With PBEsol, we obtain for vacancy-ordered double perovskite Cs2HfI6 a ρ of 5.236 g/cm3, a mean nearest-neighbour (NN) spacing of 3.105 Å, an a of 11.52 Å and an average of the 6 shortest interatomic distances from the Hf site of 2.828 Å. In the lab, it shows a = 11.609 Å (crystal structure determination). With r2SCAN+D3(BJ), we obtain for LiI in Fm-3m, cubic a volume of 26.5 Å^3/atom. Experiment gives it a volume of 27.00 Å³/atom (diffraction).